| Compound | Symmetry | System | Theory | Remark | E_vac − E_VBM [eV] | measured |
|---|---|---|---|---|---|---|
| NaCuSe | #129 | (1 0 0) surface, 10.1 Å thick film | PBEsol | - | 3.50 | - |
| ScInO3 | R-3 | (0001) surface, 9.5 Å film | RPBE | - | 6.20 | - |
| Sc2Ge2S5 | P-3m1 | sheet, 1 layer | PBE | - | 6.00 | - |
| 2H-SiGe | - | (10-10) surface, 16.9 Å layer with hydrogen surface passivation | PBEsol | - | 4.24 | - |
| orthorhombic tridymite (SiO2) | #20 | (1 1 0) surface, 4.4 Å thick film | HSE06@PBE | - | 9.74 | SiO2 (amorphous): ionisation energy = 9.4 eV |
| monoclinic HfO2 | #14 | (0 0 1) surface, 10.3 Å thick film | LAK | - | 7.50 | - |
| NbSeSBr2 | #12 | 2D sheet, 2-layer-thick film | PBE+D3(BJ) | - | 5.41 | - |
| h-MgO | #194 | (10-10) surface, 18.1 Å thick film | RPBE | - | 5.04 | MgO (Fm-3m): ionisation energy = 9.1 eV (UPS) |
| In5N4As | Imm2 | (100) surface, 3.7 Å film | r2SCAN | - | 5.44 | - |
| In2GaAl2As5 | #160 | (11-20) surface, 6.3 Å thick film | LDA | - | 5.23 | - |
| WMo2S6 | - | neutral V_S defect in a sheet, cell size N_atoms = 36 | rev-vdW-DF2 | - | 5.98 | - |
| Pb2SnS2Se | P3m1 | (11-20) surface, 8.5 Å film | PW91 | - | 4.47 | - |
| WMoSe2Te2 | #6 | 2D sheet, 3-layer-thick film | PBE0@PBE | doubtful | 5.39 | - |
| ZrSn2S6 | C2/m | sheet, 2 layers | LDA | - | 6.76 | - |
| InAl2As3 | I-4m2 | (100) surface, 4.1 Å film | HSE06@PBE | - | 5.70 | - |
| Bi2Sb4TeSe8 | - | sheet | PBE | - | 5.53 | - |
| 3R-WS2 | - | 2D sheet, 4-layer-thick film | PBEsol+D3(BJ)-ATM+SOC | doubtful | 4.74 | WS2 (R3m): ionisation energy = 5.74 eV (film, 1 layer) |
| Au2S3 | #43 | (0 1 0) surface, 10.6 Å thick film | r2SCAN | - | 5.36 | - |
| HfZrO4 | I41/a | (110) surface, 7.1 Å film | PBE | - | 5.77 | - |
| SiH | #164 | 2D sheet, 2-layer-thick film | rev-vdW-DF2 | - | 5.32 | - |
| LiAgF2 | #31 | (1 1 0) surface, 8.5 Å thick film | WC | - | 6.44 | - |
| 4H-SnS2 | - | 2D sheet, 1 ML | RPBE+D3 | - | 6.70 | SnS2 (P-3m1): ionisation energy = 6.44 eV (single crystal, 300 K, slight surface contamination, possible band bending, XPS) |
| HInO2 | Pmn21 | (100) surface, 8.2 Å film | PBEsol | - | 6.26 | - |
| GaNbO4 | #12 | (1 1 0) surface, 7.2 Å thick film | r2SCAN | - | 7.66 | - |